[r2SCAN+D3(BJ)] niobium pentaiodide (NbI5) [P-1, No. 2], at p = 4 GPa (remark: doubtful): conduction-band effective mass = 1.38 m₀
[r2SCAN+rVV10] Sr2ZrSnO6 [Fm-3m]: conduction-band effective mass = 0.38 m₀
[GGA-PBEsol] silver aluminium telluride (AgAlTe2) [I-42d, No. 122]: conduction-band effective mass = 0.10 m₀
[HSE06 hybrid DFT] Li2O [Pnma], +1.5% uniaxial strain along [001] (remark: doubtful: the differences between the cells may be largely numerical noise or rounding): conduction-band effective mass = 0.76 m₀
[DFT-LDA] InGaAl5Sb7 [R3m, No. 160] (remark: doubtful: the gap is so narrow that the bands may be inverted): conduction-band effective mass = 0.05 m₀
[SOGGA11] keatite (silicon dioxide) [P43212, No. 96]: conduction-band effective mass = 0.57 m₀; vs measured: SiO2 (amorphous): electron mass 0.5 m_e (film, tunnelling effective mass, thermally grown thin oxide, Fowler-Nordheim tunnelling)
[HSE06 hybrid DFT] MgHg2Zn3Te6 [P3m1], -3.6% biaxial strain in the (10-10) plane, other dimensions held: conduction-band effective mass = 0.10 m₀
[r2SCAN meta-GGA] wurtzite zinc(II) sulfide [P63mc, No. 186]: conduction-band effective mass = 0.20 m₀; vs measured: electron mass 0.28 m_e (experimental value quoted from Madelung's 1992 compilation)